Simulation summary

Crystal  Space group  System  lab value  Method  Result
HfGe  Fm3̄m  -  -  optB86b-vdW  density of states N(E) averaged over approximately EF ± 0.2 eV 0.271 states/eV per atom; ⟨vF⟩ 4.733 10⁵ m/s; Voigt–Reuss–Hill shear modulus 51.05 GPa; modulus of elasticity (Hill average) 134.2 GPa; stiffness matrix element C11 290.2 GPa; stiffness matrix element C12 35.98 GPa
PtNi3Ge2Si2  P4mm  -3% biaxial strain in the (001) plane  -  DFT (PBEsol)  density of states N(E) averaged over approximately EF ± 0.2 eV 0.322 states/eV per atom
TiVO4  I-4m2  +1.2% uniaxial strain along [001]  -  DFT (PBE)  density of states N(E) averaged over approximately EF ± 0.2 eV 0.554 states/eV per atom; spin polarization P close to the Fermi level 96.16 %; highest spin magnetic moment among all atomic sites 0.791 μ_B; strain energy 0.522 meV/atom; uniaxial stress (tension positive) 1.080 GPa
Cu₃Sn  P6̄m2  with the lattice vectors of Au₃Sn  -  DFT-LDA  density of states N(E) averaged over approximately EF ± 0.2 eV 0.368 states/eV per atom
MnNi₄  I4/mmm  -  Ni0.8Mn0.2 (alloy): ordered moment = 0.98 μB (for Mn, 96 K, in 20 kOe field, neutron diffuse scattering)  DFT (PBEsol)  density of states N(E) averaged over approximately EF ± 0.2 eV 1.532 states/eV per atom; spin polarization P close to the Fermi level -48.67 %; highest spin magnetic moment among all atomic sites 2.976 μ_B
HfTaC₂  P4̄m2  -  HfTaC2 (alloy, Fm-3m): Young's modulus = 523.8 GPa  DFT (PBEsol)  density of states N(E) averaged over approximately EF ± 0.2 eV 0.328 states/eV per atom; ⟨vF⟩ 6.018 10⁵ m/s; Voigt–Reuss–Hill shear modulus 70.06 GPa; modulus of elasticity (Hill average) 188.5 GPa; stiffness matrix element C11 307.1 GPa; stiffness matrix element C12 137.4 GPa
face-centered cubic platinum  -  at 12 GPa  -  SCAN  density of states N(E) averaged over approximately EF ± 0.2 eV 1.511 states/eV per atom; ⟨vF⟩ 4.916 10⁵ m/s
Pb₂ZrNbO₆  P4/mmm  -  -  AM05  density of states N(E) averaged over approximately EF ± 0.2 eV 0.326 states/eV per atom